{"compound": "C10H6Cl2N4", "space_group": "P-1", "method": "r2SCAN+D4", "volume [Å³/atom]": 11.6}
{"compound": "monoclinic yttrium oxytungstate", "space_group": "C2/m, No. 12", "method": "DFT (PBEsol)", "remark": "doubtful", "electron effective mass [m_e]": 1.43}
{"compound": "Hf2FeCo3", "space_group": "P63/mmc", "method": "DFT (PBEsol)", "formation energy [eV/atom]": -0.40}
{"compound": "hexagonal LuAl2Ga6", "space_group": "P6/mmm, No. 191", "method": "DFT (PBEsol)", "remark": "doubtful: the k-mesh, or the interpolation on it, may be too coarse", "density of states within about 0.2 eV of the Fermi level [states/eV per atom]": 0.384}
{"compound": "cubic CuFe5Se8", "space_group": "F-43m, No. 216", "method": "M06-SX", "remark": "doubtful: the run may have ended in a false, metastable or unconverged electronic or spin state", "magnetic moment [μB/atom]": 0.51}
{"compound": "tetragonal Y4Hf3", "space_group": "I4/mmm, No. 139", "method": "DFT (PBEsol)", "bulk modulus [GPa]": 58}
{"compound": "trigonal Ga2TeSe", "space_group": "P-3m1, No. 164", "system": "at 4 GPa", "measured": "GaTe0.5Se0.5 (alloy, monoclinic, C2/m): band gap = 1.8 eV (nanostructure, photoluminescence)", "method": "MS2", "computed band gap [eV]": 0.46}
{"compound": "KLiZnO2", "space_group": "C2/m", "method": "HSE06 hybrid DFT", "computed band gap [eV]": 3.95}
{"compound": "monoclinic Hf5Zr3Pt2Cu2", "space_group": "Cm, No. 8", "system": "at 1.5 GPa", "method": "r2SCAN meta-GGA", "density of states within about 0.4 eV of the Fermi level [states/eV per atom]": 0.629}
{"compound": "MgZn4SSe4", "space_group": "R3m", "system": "+1.5% biaxial strain in the (10-10) plane, other dimensions held", "method": "DFT (PBEsol)", "electron effective mass [m_e]": 0.11}
{"compound": "rhombohedral LiIrGe2O6", "space_group": "R3, No. 146", "method": "HSE06 hybrid DFT", "lowest optical phonon at the zone centre (negative if imaginary) [cm⁻¹]": 189.1}
{"compound": "orthorhombic V4Cu", "space_group": "Fmmm, No. 69", "system": "at 12 GPa", "method": "DFT (PBEsol)", "elastic Debye temperature [K]": 438.3}
{"compound": "monoclinic C8H18As2O4", "space_group": "C2/m, No. 12", "method": "HISS", "electron effective mass [m_e]": 1.90}
{"compound": "Nb4MnRu", "space_group": "Pmmn", "method": "DFT (PBEsol)", "volume [Å³/atom]": 15.6}
{"compound": "orthorhombic CoPt", "space_group": "Amm2, No. 38", "measured": "CoPt (P4/mmm): saturation moment per atom = 1.2 μB (magnetization)", "method": "r2SCAN meta-GGA", "magnetic moment [μB/atom]": 1.20}
{"compound": "Ca2CrO3Br", "space_group": "P4/nmm", "method": "PBEsol+SOC", "remark": "not the ground state", "largest spin moment on one atom [μB]": 2.687, "largest orbital moment on one atom, in size [μB]": 0.032}